Simulation summary

CoB (Pnma) / DFT (PBEsol) / N(E) within ~0.2 eV of EF 0.193 states/eV per atom
orthorhombic Ba2Lu2S5 (#46) / hybrid DFT (HSE06) / computed minimum vertical band gap 2.885 eV
orthorhombic TaNb11 (#71), +1% isotropic strain within the (010) plane / MACE-MPA-0 (machine-learned potential) / V/N 18.4 Å³/atom
tetragonal Sr2RhCoN (#123) / DFT (PBEsol) / magnetic moment per atom 0.30 μB/atom
trigonal Li2MgNi3H9 (#164), +3% (0001) biaxial strain, out-of-plane dimension fixed / DFT (PBEsol) / N(E) within ~0.4 eV of EF 0.143 states/eV per atom / energy difference ΔE with respect to the unstrained lattice 8.260 meV atom⁻¹ / avg. in-plane stress (+ = tension) 6.440 GPa
monoclinic HfTiGe2O8 (#12) / hybrid DFT (HSE06) / computed minimum vertical band gap 3.143 eV
orthorhombic WMn2B4 (#71) / DFT (PBEsol) / magnetic moment per atom 0.48 μB/atom
rhombohedral Lu2C (#166), fixed Y2C cell / DFT (PBEsol) / C13 4.54 GPa / C33 70.06 GPa / C44 13.36 GPa / Poisson's ratio from the Hill-averaged bulk and shear moduli 0.223 / isotropic aggregate VP 3.083 km/s / polycrystalline shear wave velocity 1.841 km/s
orthorhombic RhPd3 (#59) / PBEsol+DMFT / max. long-lived d moment (PM state) 0.526 μB / maximum instantaneous local moment of a d shell 1.351 μB / quasiparticle mass enhancement factor m*/mb 1.394
orthorhombic Pd2Ni (#62), moments aligned ferromagnetically / r²SCAN-L (remark: doubtful) / magnetic moment per atom 0.48 μB/atom
SrBaHfVO6 (F-43m) / TPSS (remark: doubtful: it includes the strain energy of another functional's geometry) / ΔHf -3.09 eV atom⁻¹
C52H46O4 (P-1) / PET-MAD-S 1.6+D3(BJ) (machine-learned potential) (remark: doubtful: the cell isn't fully relaxed; without LO-TO splitting) / highest Γ-point phonon frequency 3402 cm^-1
layered double perovskite Cs4CdBi2Cl12 / B3LYP / computed band gap Eg 4.28 eV [observed: optical gap 3.33 eV (powder, diffuse reflectance)]
monoclinic Sr2CaGa2As4 (#12), -3.6% isotropic strain within the (001) plane / DFT (r2SCAN) / energy difference ΔE with respect to the unstrained lattice 23.28 meV atom⁻¹ / avg. in-plane stress (+ = tension) -4.278 GPa
tetragonal PbZn4Se5 (#119) / TPSSh / computed band gap Eg 1.67 eV
rhombohedral Sn5OTe4 (#166) / DFT (r2SCAN) (remark: doubtful: it includes the strain energy of another functional's geometry) / ΔHf -0.28 eV atom⁻¹
monoclinic LiCrO2 (#12) / DFT (PBEsol) / largest local spin magnetic moment μ_spin 2.607 μB [observed: LiCrO2 (R-3m): ordered moment 2.68 μB (for Cr, give or take 0.13)]
tetragonal Na3MnO4 (#121) / DFT (r2SCAN) / electron effective mass 2.48 m_e
tetragonal FeCo2PdN (#123) / DFT (r2SCAN) / N(E) within ~0.2 eV of EF 0.578 states/eV per atom / spin polarisation in the vicinity of the Fermi level -75.69 % / largest local spin magnetic moment μ_spin 3.025 μB
tetragonal ordered Sn0.75Si0.25O2 (#121) / DFT (PBEsol) (remark: without LO-TO splitting) / highest Γ-point phonon frequency 818 cm^-1
hexagonal KCuH3 (#194) / DFT (PBEsol) (remark: without LO-TO splitting) / highest Γ-point phonon frequency 1379 cm^-1
trigonal V3Se4Te2 (#156), moments aligned ferromagnetically / r²SCAN+D3(BJ) / N(E) within ~0.4 eV of EF 0.354 states/eV per atom / spin polarisation in the vicinity of the Fermi level -2.03 % / largest local spin magnetic moment μ_spin 1.189 μB
monoclinic SrCaZr3O8 (#8) / DFT (PBEsol) / lowest zone-center optical phonon frequency (negative if imaginary) 105.1 cm^-1 / average high-frequency dielectric constant 4.005 / isotropically averaged refractive index n(λ → ∞) 2.001
monoclinic Ba2SnTe3 (#15), +0.75% isotropic strain within the (001) plane / AM05 (remark: doubtful) / harmonic mean of the directional hole effective masses 1.109 m_e
cubic AlYCu2 (#225) / DFT (PBEsol) (remark: without LO-TO splitting) / highest Γ-point phonon frequency 242 cm^-1
rhombohedral Ba2TlNbO6 (#148), -0.8% [0001] uniaxial strain / DFT (PBEsol) / electron effective mass 0.37 m_e
Pb7Bi2 (P-31m), -2.4% biaxial strain in the (0001) plane, other dimensions held / DFT (LDA) (remark: doubtful: the k-mesh, or the interpolation on it, may be too coarse) / N(E) within ~0.2 eV of EF 0.591 states/eV per atom / energy difference ΔE with respect to the unstrained lattice 12.20 meV atom⁻¹ / avg. in-plane stress (+ = tension) -3.080 GPa
trigonal NiO (#156) / PBEsol+DMFT / computed band gap Eg 2.46 eV [observed: NiO (phase not stated): band gap 3.7 eV (from high-temperature measurements, conductivity and photoconductivity)]
In2Ga3N5 (R3m) / GFN1-xTB (tight binding) / V/N 14.5 Å³/atom
orthorhombic Hf2TiVO8 (#25), +1.6% [010] uniaxial strain / DFT (r2SCAN) / V/N 12.6 Å³/atom
Hf4CrAlN2 (P-6m2) / r²SCAN-L (remark: doubtful) / N(E) within ~0.2 eV of EF 1.077 states/eV per atom
triclinic C4H5N3O2 (#1), 1 GPa / HSE12 / computed minimum vertical band gap 3.425 eV